ordered Sn$_{0.4}$Ge$_{0.6}$ in Cm, #8 / GFN1-xTB (tight binding) (remark: without LO-TO splitting) / highest zone-center phonon frequency: 264 cm⁻¹
TaRhCo2 in P4/mmm / GGA-PBEsol (remark: without LO-TO splitting) / highest zone-center phonon frequency: 258 cm⁻¹
YScAlN$_3$ in Imm2, #44 / PET-OMat-S+D3(BJ) (machine-learned potential) (remark: without LO-TO splitting) / highest zone-center phonon frequency: 614 cm⁻¹
Li4PbSe2I2 in P4/mmm / GGA-PBE (remark: without LO-TO splitting) / highest zone-center phonon frequency: 406 cm⁻¹
yttrium orthoaluminate (YAlO$_3$) in I4/mcm, #140 / SevenNet-0 (machine-learned potential) (remark: without LO-TO splitting) / highest zone-center phonon frequency: 766 cm⁻¹
Sc$_3$InBN$_5$ in R3m, #160 / SevenNet-0 (machine-learned potential) (remark: without LO-TO splitting) / highest zone-center phonon frequency: 695 cm⁻¹
PbSi$_3$C$_2$Ge$_2$ in P3m1, #156 / GFN1-xTB (tight binding) (remark: without LO-TO splitting) / highest zone-center phonon frequency: 758 cm⁻¹
La$_2$Y$_2$N$_3$F$_3$ in Pm, #6 / SevenNet-0 (machine-learned potential) (remark: without LO-TO splitting) / highest zone-center phonon frequency: 580 cm⁻¹
MnCo$_3$ in C2/m, #12 / MEAM (force field) (remark: without LO-TO splitting) / highest zone-center phonon frequency: 261 cm⁻¹
ordered In$_{0.75}$Al$_{0.25}$P$_{0.25}$As$_{0.75}$ in P3m1, #156 / GFN1-xTB (tight binding) (remark: without LO-TO splitting) / highest zone-center phonon frequency: 401 cm⁻¹
TiSnS3Se in P3m1, +1.6% biaxial strain in the (0001) plane / MACE-MPA-0+D3(BJ) (machine-learned potential) (remark: without LO-TO splitting) / highest zone-center phonon frequency: 344 cm⁻¹
ScBN$_2$ in P$\bar{6}$m2, #187 / rVV10 (remark: without LO-TO splitting) / highest zone-center phonon frequency: 924 cm⁻¹
AuCu3-type ThSn$_3$, -3% biaxial strain in the (001) plane, other dimensions held / PET-MAD-S 1.6 (machine-learned potential) (remark: without LO-TO splitting) / highest zone-center phonon frequency: 161 cm⁻¹
gallium nitride (GaN), 2D slab / r²SCAN (remark: without LO-TO splitting) / highest zone-center phonon frequency: 740 cm⁻¹
ordered Cd$_{0.75}$Zn$_{0.25}$Se in P$\bar{4}$3m, #215, on the lattice of Cd3ZnS4 / PET-OMat-S (machine-learned potential) (remark: without LO-TO splitting) / highest zone-center phonon frequency: 241 cm⁻¹
MgAl2 in P-3m1 / r²SCAN (remark: without LO-TO splitting) / highest zone-center phonon frequency: 295 cm⁻¹
ordered Cd$_{0.75}$Zn$_{0.25}$S in P$\bar{4}$3m, #215, -1% biaxial strain in the (001) plane / PET-OMat-S (machine-learned potential) (remark: without LO-TO splitting) / highest zone-center phonon frequency: 286 cm⁻¹
AlH3 in R-3c / GGA-PBEsol (remark: without LO-TO splitting) / highest zone-center phonon frequency: 1935 cm⁻¹
In3GaP4 in P-43m / GGA-PBE (remark: without LO-TO splitting) / highest zone-center phonon frequency: 317 cm⁻¹
InGaNSb in Pmm2, #25 / MACE-MPA-0 (machine-learned potential) (remark: doubtful: it relaxed to a cell whose proportions differ from the given one's by over 8%; without LO-TO splitting) / highest zone-center phonon frequency: 441 cm⁻¹
rock-salt SnP in Fm-3m / GGA-PBEsol (remark: without LO-TO splitting) / highest zone-center phonon frequency: 136 cm⁻¹
marcasite-type nickel diantimonide / rev-vdW-DF2 (remark: without LO-TO splitting) / highest zone-center phonon frequency: 231 cm⁻¹
RbCl in Fm-3m, on the lattice of KCl / GGA-PBEsol (remark: without LO-TO splitting) / highest zone-center phonon frequency: 156 cm⁻¹ [experiment: RbCl (Fm-3m): highest zone-centre phonon 118 cm⁻¹ (film, far-infrared transmission)]
Ca$_2$AsCl in P3m1, #156 / LDA (remark: without LO-TO splitting) / highest zone-center phonon frequency: 264 cm⁻¹
GeBiSbTe4 in I-4m2 / PET-OMat-S (machine-learned potential) (remark: without LO-TO splitting) / highest zone-center phonon frequency: 121 cm⁻¹
Co8Ge5Si3 in R3 / SevenNet-0 (machine-learned potential) (remark: without LO-TO splitting) / highest zone-center phonon frequency: 376 cm⁻¹
Fe$_6$PtPd in P4/mmm, #123 / PET-OMat-S (machine-learned potential) (remark: without LO-TO splitting) / highest zone-center phonon frequency: 268 cm⁻¹
Cu$_7$GeSi in P3m1, #156 / PET-OMat-S (machine-learned potential) (remark: without LO-TO splitting) / highest zone-center phonon frequency: 270 cm⁻¹
Zr$_3$Si$_3$N$_8$ in Imm2, #44, on the lattice of Ge3Si3N8 / GGA-PBE (remark: without LO-TO splitting) / highest zone-center phonon frequency: 1065 cm⁻¹
MnLi in Pm$\bar{3}$m, #221 / r²SCAN (remark: not the ground state; doubtful; without LO-TO splitting) / highest zone-center phonon frequency: 375 cm⁻¹
La$_3$Al in Pm$\bar{3}$m, #221 / GGA-PBE (remark: without LO-TO splitting) / highest zone-center phonon frequency: 142 cm⁻¹
GeSi3O8 in Cmmm, -0.5% biaxial strain in the (001) plane / GGA-PBEsol (remark: without LO-TO splitting) / highest zone-center phonon frequency: 910 cm⁻¹